Simulation summary

compound, space group, system, method, remark, result, measured
Dy10FeGa3, P63/mmc, -, GGA-PBE, -, cell volume per atom 26.1 Å³/atom, -
ordered Mg0.5Zn0.5O, Pmc21, -, r²SCAN, -, cell volume per atom 11.8 Å³/atom, -
Sc3C2Br, P-3m1, on the lattice of Sc3C2Cl, SevenNet-0 (machine-learned potential), -, lowest optical-branch frequency at the BZ center (negative for an imaginary mode) 110.6 cm-1, -
SiSn, R-3m, +2% biaxial strain in the (11-20) plane, GGA-PBEsol, -, strain energy per atom 8.555 meV/atom; mean biaxial stress (tension positive) 2.470 GPa, -
chalcopyrite CdSiP2, -, on the lattice of CdSiAs2, GGA-PBE, -, harmonic average of the effective mass of holes over crystal directions 0.177 m_0, "unstrained CdSiP2 (chalcopyrite, I-42d): hole mass = 0.7 m_e"
InGa3TeSe3, P3m1, +2.4% shear strain between [1-100] and [11-20], PBE+D3(BJ), -, lowest optical-branch frequency at the BZ center (negative for an imaginary mode) 19.09 cm-1, -
MgZn3S3Se, R3m, +1.5% uniaxial strain along [1-100], GGA-PBEsol, -, a 3.925 Å; length of lattice vector c 38.06 Å; D_calc 3.922 g/cm³; mean nearest-neighbour (NN) spacing 2.354 Å; minimum first-shell coordination distance d_min of Se 2.415 Å; longest center-to-vertex distance in the Se coordination polyhedron 2.439 Å, -
alpha-Sc, -, -, SevenNet-0 (machine-learned potential), without LO-TO splitting, highest-frequency Γ mode without LO–TO splitting 173 cm-1, highest zone-centre phonon = 230.5 cm⁻¹ (inelastic neutron scattering)
In3GaP3As, R3m, -2% biaxial strain in the (0001) plane, GGA-PBEsol, -, a 4.033 Å; length of lattice vector c 40.95 Å; D_calc 5.027 g/cm³; mean nearest-neighbour (NN) spacing 2.469 Å; minimum first-shell coordination distance d_min of P 2.351 Å; longest center-to-vertex distance in the P coordination polyhedron 2.541 Å, -
HgZnNCl, P3m1, -, PBE+D3(BJ), -, lowest optical-branch frequency at the BZ center (negative for an imaginary mode) 43.79 cm-1, -
Pb2SnTiO6, P4mm, -, MACE-MPA-0 (machine-learned potential), -, lowest optical-branch frequency at the BZ center (negative for an imaginary mode) -92.99 cm-1, -
ordered InSe0.5S0.5, -, "2D form, +4.8% uniaxial strain along a shortest lattice vector", HSE06@PBE, doubtful, ionization potential 6.52 eV, -
ordered Sn0.5Ge0.5, I-4m2, -1% uniaxial strain along [110], r²SCAN, -, electronic density of states at the Fermi level N(EF) 0.396 states/eV per atom; average electron speed at the Fermi level 12.94 10⁵ m/s; strain energy per atom 0.855 meV/atom; σ_uniaxial (tensile > 0) -1.086 GPa, -
BAlN2, P-4m2, "-1.5% biaxial strain in the (001) plane, other dimensions held", r²SCAN, doubtful, harmonic average of the effective mass of holes over crystal directions 0.720 m_0, -
TiFeO3, R3c, -, BLYP, not the ground state, largest local magnetic moment (spin contribution) 3.422 Bohr magnetons, "TiFeO3 (R-3): ordered moment = 4 μB (for Fe, approximate, neutron diffraction)"
AcH2, Fm-3m, -1.5% uniaxial strain along [111], r2SCAN+rVV10, -, calculated energy gap 0.00 eV, -
PtGeSeTe, R3m, -, GGA-PBE, -, cell volume per atom 22.1 Å³/atom, -
InGaCdO4, R3m, +2.25% shear strain between [1-100] and [11-20], PBE+D3(BJ), -, calculated lowest direct bandgap 0.577 eV, -
ordered In0.75Ga0.25P, Cm, -, HSEsol, -, calculated lowest direct bandgap 1.167 eV, "In0.75Ga0.25P (P63mc): band gap = 1.6 eV (nanostructure, 10 K, photoluminescence assigned to band-to-band emission)"
Ga2InAl2N5, R3m, -, MACE-MPA-0+D3(BJ) (machine-learned potential), -, ΔEf -0.55 eV/atom, -
3C-GeC, -, -, r²SCAN, -, cell volume per atom 11.9 Å³/atom, -
TaGe, F-43m, -, PET-OMAD-S (machine-learned potential), -, cell volume per atom 24.1 Å³/atom, -
BaSr2Zr3O9, P4/mmm, -, r²SCAN, -, harmonic average of the effective mass of holes over crystal directions 1.343 m_0, -
half-Heusler LuNiBi, -, -1% biaxial strain in the (001) plane, GGA-PBE, doubtful: the gap is so narrow that the bands may be crossed or inverted, calculated lowest direct bandgap 0.431 eV, -